Computed values

| Crystal | Symmetry | System | Theory | Result | experimental value |
|---|---|---|---|---|---|
| CaCrO3 | Pnma | - | r2SCAN+U+rVV10 | theoretical direct gap E$_g$^dir 0.81 eV | - |
| rhombohedral Rh$_3$Te$_8$(10$\bar{1}$1) surface | R$\bar{3}$, no. 148 | - | r2SCAN+rVV10 | surface formation energy 0.8 J/m2 | - |
| MAX-phase Ti$_2$AlN | - | - | HSE06 | theoretical energy band gap 0.0 eV | band gap 0 eV (MAX phase, a metal, no gap) |
| orthorhombic InAsO$_3$ | Pnma, no. 62 | - | r2SCAN | optical dielectric constant calculated with r2SCAN 4.68 | - |
| CePa2O7 | R-3m | (0001) surface | r2SCAN | surface formation energy 1.0 J/m2 | - |
| hexagonal ZrNbN$_2$ | P6$_3$/mmc, no. 194 | - | r2SCAN | magnetic moment per atom 0.0 μB per atom | - |
| monoclinic GaSb$_{15}$Br$_{48}$(110) surface | Cm, no. 8 | - | r2SCAN+rVV10 | surface formation energy 0.2 J/m2 | - |
| rhombohedral Li$_2$ZrTeO$_6$ | R3, no. 146 | - | HSE06 | theoretical energy band gap 4.9 eV | band gap 4.06 eV |
| orthorhombic BaY$_2$S$_4$(101) surface | Pnma, no. 62 | - | r2SCAN+rVV10 | surface formation energy 0.9 J/m2 | - |
| HfTa4As4 | I4/m | - | r2SCAN | shear modulus μ 70 GPa; Young's modulus 177 GPa | - |
| Cs3Tb2Br9 | R-3c | - | r2SCAN+rVV10 | bulk modulus B$_0$ 16 GPa | - |
| orthorhombic Mg$_3$CdS$_4$ | Cmmm, no. 65 | - | r2SCAN+rVV10 | V/N 18 Å3/atom | - |
| cubic HfSn | P2$_1$3, no. 198 | - | r2SCAN+rVV10 | surface energy of the most stable facet and termination 0.83 J/m2; Φ (lowest-energy face, lowest-energy termination) 4.60 eV | - |
| orthorhombic MgCd$_2$Se$_3$ | Cmc2$_1$, no. 36 | - | r2SCAN+rVV10 | V/N 28 Å3/atom | - |
| ZrNb3N4 | P-6m2 | - | r2SCAN | bulk modulus B$_0$ 302 GPa | - |
| triclinic BiNbO$_4$ | - | - | r2SCAN | optical dielectric constant 5.76; wavenumber of the lowest optical phonon at the Γ point 48 cm⁻¹; wavenumber of the highest vibrational mode at the Brillouin zone center with TO–LO splitting 884 cm⁻¹ | - |
| triclinic Bi$_{24}$PtAs$_7$S$_{48}$ | P1, no. 1 | - | r2SCAN+rVV10 | shear modulus μ 12 GPa; Young's modulus 31 GPa | - |
| rhombohedral MgIn$_2$SnO$_6$(10$\bar{1}$7) surface | R3, no. 146 | - | r2SCAN | surface formation energy 1.4 J/m2 | - |
| monoclinic BaZn$_2$(PO$_4$)$_2$ | P2$_1$/c, no. 14 | - | r2SCAN | V/N 15 Å3/atom | volume 14.78 Å³/atom (diffraction) |
| BaAg2SiSe4 | I-42m | - | r2SCAN+rVV10 | theoretical energy band gap 0.7 eV | band gap 1.83 eV (tetragonal) |
| tetragonal Mg$_2$Hg$_3$Se$_5$ | I$\bar{4}$m2, no. 119 | - | r2SCAN | theoretical direct gap E$_g$^dir 0.61 eV | - |
| monoclinic LaVO$_4$ | - | - | an optimally tuned hybrid with spin-orbit coupling | theoretical energy band gap 5.7 eV | band gap 3.5 eV (monoclinic monazite, powder) |
| tetragonal Ta$_2$Ge | I4/mcm, no. 140 | - | r2SCAN | ρ$_{calc}$ 14.39 g/cm³; formation energy ΔE$_{cp}$ relative to the most competing phases 60 meV atom⁻¹; atomisation energy per atom 6.88 eV per atom; electronic DOS g(E$_F$) 0.58 per eV per atom | - |
| trigonal Cu$_2$Zn | P$\bar{3}$m1, no. 164 | - | r2SCAN | magnetic moment per atom 0.0 μB per atom | - |
| perovskite YGaO$_3$ | - | Fe interstitial | r2SCAN, against HSE06's band edges | donor ionization energy ΔE$_D$ from the conduction band edge 1.14 eV; acceptor charge transition level referenced to the VBM 5.49 eV; distance of the deepest charge transition level from the closer band edge 2.40 eV | - |
| Ca2GaSbO6 | R-3 | (11-20) surface | r2SCAN | VBM depth below vacuum 6.4 eV | - |
| orthorhombic KLi$_2$BO$_3$ | Pnma, no. 62 | - | HSE06 | theoretical energy band gap 6.0 eV | - |
| ScZr2Si2 | P4/mbm | - | r2SCAN+rVV10 | shear modulus μ 91 GPa; Young's modulus 220 GPa | - |
| CuTi15S32 | Cm | - | r2SCAN | bulk modulus B$_0$ 49 GPa | - |
| CaTa4O11 | P6322 | interstitial S | the study of a defect (r2SCAN, against HSE06's band edges) | defect formation energy for a midgap Fermi level, minimized over the allowed atomic chemical potentials 2.11 eV; energy to form the interstitial from its elemental reservoir at a mid-gap Fermi level 2.11 eV | - |
| monoclinic TlSbP$_2$Se$_6$(100) surface | P2$_1$, no. 4 | - | r2SCAN+rVV10 | surface formation energy 0.3 J/m2 | - |
| chalcopyrite CdSiAs$_2$ | - | temperature: 300, bands: hse06, doping: 18 | r2SCAN's bands fitted to HSE06's (without spin-orbit coupling) | HSE06 band gap of the band structure used (negative for band overlap) 1.43 eV | - |